Calculated properties

According to DFT-PBEsol, sinoite (disilicon dinitride oxide) ((001)-plane biaxial strain: +1%) has a unit cell dimension a of 9.020 angstrom, a unit-cell parameter b of 5.576 angstrom, a c of 4.853 angstrom, a calculated density of 2.726 g/cm3, a mean nearest-neighbor separation of 1.675 angstrom and a minimum distance from Si to its nearest neighbors of 1.639 angstrom. In experiments on Si2N2O (Cmc21), a = 8.891, b = 5.478, c = 4.83 Å (diffraction, on the paper's own axes). In experiments on unstrained Si2N2O (sinoite, Cmc21), the density is 2.84 g/cm³ (calculated from X-ray cell). At the DFT (r2SCAN) level, orthorhombic Ge2Si3 (Imm2, No. 44) shows a unit cell dimension a of 3.906 angstrom, a unit-cell parameter b of 3.908 angstrom, a c of 27.60 angstrom, a calculated density of 3.619 g/cm3, a mean nearest-neighbor separation of 2.384 angstrom and a minimum distance from Si to its nearest neighbors of 2.367 angstrom. At the r2SCAN+D3(BJ) level, rhombohedral AsGaSe2Te (R3m, No. 160) shows a unit cell dimension a of 3.860 angstrom, a c of 28.18 angstrom, a calculated density of 5.894 g/cm3 and a mean nearest-neighbor separation of 2.671 angstrom. According to PBE+U, monoclinic ZnV3Li3O8 (C2/m, No. 12) has a unit cell dimension a of 10.36 angstrom, a unit-cell parameter b of 5.835 angstrom, a c of 5.991 angstrom and a β angle of the conventional unit cell of 124.9 degrees. At the DFT-PBE level, triclinic Na4TeO5 (P-1, No. 2) shows a unit cell dimension a of 5.774 angstrom, a unit-cell parameter b of 5.816 angstrom, a c of 8.633 angstrom, a calculated density of 3.881 g/cm3, a mean nearest-neighbor separation of 2.114 angstrom and a minimum distance from O to its nearest neighbors of 1.924 angstrom. Experimentally, it has a = 5.563, b = 5.714, c = 8.462 Å (on the paper's own axes). At the DFT-PBEsol level, rhombohedral NbTaCN (R3m, No. 160) ((0001)-plane biaxial strain: -1%) shows a unit cell dimension a of 3.094 angstrom, a c of 15.50 angstrom, a calculated density of 11.63 g/cm3, a mean nearest-neighbor separation of 2.171 angstrom, a minimum distance from Ta to its nearest neighbors of 2.146 angstrom and a first-shell Ta bond distance (max.) of 2.233 angstrom. At the rev-vdW-DF2 level, monoclinic RePtS4 (P2/m, No. 10) shows a unit cell dimension a of 5.123 angstrom, a unit-cell parameter b of 3.335 angstrom, a c of 6.339 angstrom, a calculated density of 7.819 g/cm3, a mean nearest-neighbor separation of 2.393 angstrom and a β angle of the conventional unit cell of 92.33 degrees. At the PBE+D3(BJ) level, monoclinic Sn4S7Se (Pm, No. 6) shows a unit cell dimension a of 6.385 angstrom, a unit-cell parameter b of 3.689 angstrom, a c of 11.69 angstrom, a calculated density of 4.693 g/cm3, a mean nearest-neighbor separation of 2.595 angstrom and a β angle of the conventional unit cell of 90.00 degrees.